formula & symmetry & case & method & volume [Å³ per atom] & expt. \\
\hline
HfSiGe2O8 & No. 2 & - & MACE-MPA-0 (machine-learned potential) & 9.9 & - \\
Y2InN3 & P-3m1 & - & GGA-PBEsol & 13.7 & - \\
ordered Ge0.5Sn0.5Si2N4 & No. 1 & +1.2% [100] uniaxial strain & SevenNet-l3i5 (machine-learned potential) & 11.1 & - \\
ordered TiSi0.5Ge0.5 & No. 51 & biaxial ε_∥ = +1%, (010) plane & GGA-PBEsol & 17.0 & - \\
ordered PbZr0.5Ti0.5O3 & No. 123 & under an applied pressure of 2.5 GPa & LDA & 12.7 & - \\
Ge3Si5 & P3m1 & -2% biaxial strain in the (0001) plane & MACE-MPA-0 (machine-learned potential) & 20.9 & - \\
Mn2Rh3Au3 & P-4m2 & - & MACE-MPA-0 (machine-learned potential) & 15.6 & - \\
ordered Ta0.5Nb0.5O2 & No. 14 & +3% [100] uniaxial strain & r²SCAN & 11.9 & - \\
Zr2TiSiO8 & No. 119 & biaxial ε_∥ = -1%, (001) plane & MACE-MPA-0 (machine-learned potential) & 11.9 & - \\
ordered Ta1.5Nb0.5VN3 & No. 150 & - & GGA-PBE & 10.8 & - \\
LaPd5 & No. 191 & biaxial ε_∥ = -3%, (0001) plane & r²SCAN & 17.8 & unstrained LaPd5 (P6/mmm): volume 17.97 Å³/atom (diffraction) \\
WReS2Se2 & Pm & +3% biaxial strain in the (001) plane & LDA & 18.7 & - \\